tetragonal SnBiSbS4 [I-4m2, #119], external pressure of 1 GPa; DFT-PBE; unit-cell parameter a: 5.637 Å; unit cell dimension c: 11.19 Å; density ρ: 5.396 g cm⁻³; average nearest-neighbour interatomic distance: 2.770 Å; shortest bond length from S to its first coordination sphere: 2.715 Å; first-shell S bond distance (max.): 2.880 Å
GeSiC2 [P-6m2], +1% uniaxial strain along [0001]; PBE+D3(BJ); unit-cell parameter a: 3.161 Å; unit cell dimension c: 6.755 Å; density ρ: 3.543 g cm⁻³; average nearest-neighbour interatomic distance: 1.825 Å; shortest bond length from Si to its first coordination sphere: 1.825 Å; first-shell Si bond distance (max.): 1.825 Å
monoclinic ordered Mg0.5Zn0.5O [Cm, #8]; DFT-PBEsol; unit-cell parameter a: 11.71 Å; unit-cell edge length b: 3.270 Å; unit cell dimension c: 5.613 Å; density ρ: 4.262 g cm⁻³; average nearest-neighbour interatomic distance: 1.968 Å; interaxial angle β in the conventional cell: 118.1 deg
HfS2 [Fd-3m], +2% biaxial strain in the (111) plane; DFT-PBE; unit-cell parameter a: 10.49 Å; density ρ: 5.587 g cm⁻³; average nearest-neighbour interatomic distance: 2.562 Å; shortest bond length from S to its first coordination sphere: 2.557 Å; first-shell S bond distance (max.): 2.575 Å; strain perpendicular to the (111) plane: -0.796 % [expt.: unstrained HfS2 (P-3m1): density = 6.03 g/cm³]
BP [P63/mmc]; rev-vdW-DF2; unit-cell parameter a: 3.210 Å; unit cell dimension c: 7.101 Å; density ρ: 2.190 g cm⁻³; average nearest-neighbour interatomic distance: 1.853 Å [expt.: BP (sphalerite, F-43m): density = 2.9 g/cm³ (low-temperature form)]
rhombohedral CdSn3S4 [R-3m, #166], uniaxially strained by +3% along [0001]; DFT-PBE; unit-cell parameter a: 4.049 Å; unit cell dimension c: 40.95 Å; density ρ: 5.112 g cm⁻³; average nearest-neighbour interatomic distance: 2.878 Å; shortest bond length from Cd to its first coordination sphere: 2.802 Å; first-shell Cd bond distance (max.): 2.802 Å
dhcp aluminum; DFT-PBE; unit-cell parameter a: 2.854 Å; unit cell dimension c: 9.380 Å; density ρ: 2.709 g cm⁻³; average nearest-neighbour interatomic distance: 2.854 Å; shortest bond length from Al to its first coordination sphere: 2.854 Å; first-shell Al bond distance (max.): 2.866 Å [expt.: Al (Fm-3m): density = 2702 kg/m³, or 2.702 g/cm³ (300 K)]
orthorhombic Ba5EuGe6Si2 [Cmmm, #65]; PBE+U; unit-cell parameter a: 11.64 Å; unit-cell edge length b: 12.06 Å; unit cell dimension c: 12.22 Å
triclinic TiMnMoO7 [P-1, #2]; PBE+U; unit-cell parameter a: 5.577 Å; unit-cell edge length b: 6.686 Å; unit cell dimension c: 8.014 Å
rhombohedral LaIr3 [R-3m, #166]; DFT-PBEsol; unit-cell parameter a: 5.345 Å; unit cell dimension c: 26.38 Å; density ρ: 16.39 g cm⁻³; average nearest-neighbour interatomic distance: 2.735 Å; shortest bond length from Ir to its first coordination sphere: 2.599 Å; first-shell Ir bond distance (max.): 2.742 Å [expt.: a = 5.32, c = 26.34 Å (rhombohedral PuNi3 type, hexagonal setting, diffraction)]
Ag2HfWS6 [R3]; DFT-PBE; unit-cell parameter a: 6.447 Å; unit cell dimension c: 17.13 Å; density ρ: 6.223 g cm⁻³; average nearest-neighbour interatomic distance: 2.391 Å
monoclinic SnWO5 [Pm, #6], ε_biax = +0.75% in the (010) plane; DFT-r2SCAN; unit-cell parameter a: 3.821 Å; unit-cell edge length b: 3.774 Å; unit cell dimension c: 6.746 Å; density ρ: 6.588 g cm⁻³; average nearest-neighbour interatomic distance: 1.894 Å; shortest bond length from W to its first coordination sphere: 1.799 Å
BaMn2As2 [I4/mmm], no spin; DFT-PBE; unit-cell parameter a: 3.883 Å; unit cell dimension c: 13.28 Å; density ρ: 6.587 g cm⁻³; average nearest-neighbour interatomic distance: 2.568 Å [expt.: BaMn2As2 (ThCr2Si2-type tetragonal, I4/mmm): a = 4.163, c = 13.448 Å (powder X-ray diffraction)]
gamma-zirconium monohydride [P4_2/mmc, #131]; DFT-PBEsol; unit-cell parameter a: 3.188 Å; unit cell dimension c: 4.997 Å; density ρ: 6.031 g cm⁻³; average nearest-neighbour interatomic distance: 2.025 Å [expt.: a = 3.243, c = 4.948 Å (diffraction)]
Ta2VMn [P2/m], -1% biaxial strain in the (001) plane; DFT-PBE; unit-cell parameter a: 2.802 Å; unit-cell edge length b: 4.162 Å; unit cell dimension c: 5.273 Å; density ρ: 12.82 g cm⁻³; average nearest-neighbour interatomic distance: 2.612 Å; shortest bond length from Mn to its first coordination sphere: 2.601 Å
tetragonal SnZnO2 [P4mm, #99]; PBE+D3(BJ); unit-cell parameter a: 3.888 Å; unit cell dimension c: 4.440 Å; density ρ: 5.346 g cm⁻³; average nearest-neighbour interatomic distance: 2.075 Å